{"formula": "GaO3Y", "sg": "R3c", "xc": "PET-OMAD-S (machine-learned potential)", "speed of sound (shear waves, polycrystal) [km s⁻¹]": 3.202, "θD^el [K]": 475.4}
{"formula": "Fe2Pt", "sg": "Fd-3m", "xc": "HSE06", "density of states within about 0.2 eV of the Fermi energy [states/eV per atom]": 0.351, "spin polarization near EF [%]": -43.07, "maximum local spin moment [μ_B]": 3.135}
{"formula": "GeSb2Se2Te2", "sg": "R-3m", "xc": "HSE06", "second-order elastic constant C33 [GPa]": 66.72, "second-order elastic constant C44 [GPa]": 51.25, "Poisson's ratio (Hill)": 0.217, "longitudinal sound speed in the polycrystalline material [km s⁻¹]": 3.857, "speed of sound (shear waves, polycrystal) [km s⁻¹]": 2.319, "θD^el [K]": 254.6}
{"formula": "BrPZn2", "sg": "I-42d", "xc": "PET-OMat-S (machine-learned potential)", "Voigt–Reuss–Hill shear modulus [GPa]": 15.73, "E_Hill [GPa]": 41.49, "second-order elastic constant C11 [GPa]": 51.82, "second-order elastic constant C12 [GPa]": 28.55, "second-order elastic constant C13 [GPa]": 29.97, "second-order elastic constant C33 [GPa]": 65.43}
{"formula": "ordered Sr0.5Ca0.5I2", "sg": "P2/m", "case": "(100) biaxial strain, ε = -2%", "xc": "HSE06+D3", "lowest ω_opt(Γ) (< 0 if imaginary) [1/cm]": 36.64}
{"formula": "Ruddlesden-Popper Ba2SnO4", "sg": "I4/mmm", "case": "-1.6% biaxial strain in the (001) plane", "xc": "PET-OMat-S (machine-learned potential)", "volume [Å³/atom]": 17, "lab value": "unstrained Ba2SnO4 (I4/mmm): volume 16.17 Å³/atom (diffraction)"}
{"formula": "ErAu5", "sg": "F-43m", "xc": "SevenNet-0 (machine-learned potential)", "Voigt–Reuss–Hill shear modulus [GPa]": 16.01, "E_Hill [GPa]": 45.87, "second-order elastic constant C11 [GPa]": 123.1, "second-order elastic constant C12 [GPa]": 108.7, "second-order elastic constant C44 [GPa]": 27.11, "Poisson's ratio (Hill)": 0.433}
{"formula": "Cu3Ge", "sg": "Pm-3m", "xc": "r2SCAN", "remark": "without LO-TO splitting", "highest-frequency Γ mode without LO–TO splitting [1/cm]": 219}